Simulation summary

Compound  Symmetry  Case  Functional  Remark  Calculated band gap [eV]  lab value
SnHfSSe$_3$  P3m1, #156  (0001)-plane biaxial strain: +2%, cell clamped out of plane  r²SCAN+D3(BJ)  -  0.80  -
BiAgSeTe  R3m, #160  (11$\bar{2}$0)-plane biaxial strain: +2.4%, cell clamped out of plane  HSE06@PBE  -  1.17  -
Nb$_2$Ta$_2$C$_3$Si  R3m, #160  -  DFT-r2SCAN  -  0.00  -
cubic SrTiO3  Pm-3m  +1.6% biaxial strain in the (001) plane  PBE+U  -  2.06  unstrained SrTiO3 (Pm-3m): band gap = 3.2 eV (powder, photoelectrochemical photocurrent spectrum)
In$_5$P$_4$As  R3m, #160  [0001], [1$\bar{1}$00] shear strain component = +4.5%  LAK  -  0.90  -
VTi$_2$TaSi$_4$  Pmmm, #47  -  DFT-r2SCAN  -  0.00  -
AgNaH$_2$S$_2$  Pccm, #49  -  DFT-HSE06  -  3.03  -
SnTaS$_4$  P$\bar{6}$m2, #187  -  r²SCAN+rVV10  -  0.00  -
Ga$_2$AlInS$_6$  Cm, #8  -0.75% [010] uniaxial strain  HSE06@PBE  -  2.54  -
Nb$_2$AgNaO$_6$  R3, #146  -  DFT (LDA)  -  1.94  -
SnWO5  Pm  +4.5% shear strain between [001] and [010]  HSE06@PBE  doubtful: the cells may differ in a second way, such as a distortion that only some of them made, so their differences needn't come from the stated change  2.43  -
AgLiH$_2$  I4$_1$/amd, #141  -  DFT (LDA)  -  0.00  -
Li$_2$Na$_2$OS  R$\bar{3}$m, #166  -  HSE06@PBE  -  2.90  -
PbGaIn$_{10}$  C2, #5  -  AM05  -  0.00  -
GaYN$_2$  P3m1, #156  -  HSEsol  -  1.98  -
SnSi$_2$  Fm$\bar{3}$m, #225  -  DFT-r2SCAN  -  0.00  -
A15 PtNb$_3$  Pm$\bar{3}$n, #223  -  DFT-r2SCAN  -  0.00  band gap = 0 eV (A15, a metal, no gap)
Re$_4$Y$_2$SiGeC$_2$  Amm2, #38  (001) plane strained biaxially by +2.4%  DFT-PBE  -  0.00  -
CuIrTi$_2$  P4/mmm, #123  using the Ti$_2$CoCu cell parameters  DFT-r2SCAN  -  0.00  -
wurtzite GaAs  -  +3.6% [0001] uniaxial strain  GW (G0W0 from PBE)  -  0.55  GaAs (phase not stated): band gap = 1.42 eV (approximate, undoped)
MgCdZnS3  P3m1  -  DFT (LDA)  -  1.38  -
zincblende GaN  -  -  DFT-PBE  -  1.45  band gap = 3.3 eV (cubic)
Nb$_2$SnPtSe$_8$  P3m1, #156  using the PtSnV$_2$Se$_8$ cell parameters  DFT-HSE06  -  0.00  -
TiGe  F$\bar{4}$3m, #216  -  WC  -  0.15  -
TiGeO4  P-421m  -2.25% biaxial strain in the (001) plane  PBE0  -  3.97  -
Cs2TeBrF6  Fm-3m  -  MS2  -  0.00  -
OsZnBa$_2$O$_6$  Fm$\bar{3}$m, #225  3 GPa  HSEsol  -  0.00  -
TiZr$_3$Hf$_2$N$_6$  P3m1, #156  (0001)-plane biaxial strain: -3.6%, cell clamped out of plane  DFT-PBEsol  -  0.00  -
WMoS$_4$  P$\bar{3}$m1, #164  -  rev-vdW-DF2  -  0.86  WMoS4 (alloy, P63/mmc): band gap = 1.4 eV (photoluminescence at ambient conditions)
Ge$_7$Si$_5$  Cm, #8  -  r²SCAN+rVV10  -  0.59  -
InAl$_3$P$_4$  P$\bar{4}$3m, #215  -1% [001] uniaxial strain  mBJ  -  2.38  -
Al$_8$YRb  C2/m, #12  (010)-plane biaxial strain: +1.5%, cell clamped out of plane  optB88-vdW  -  0.00  -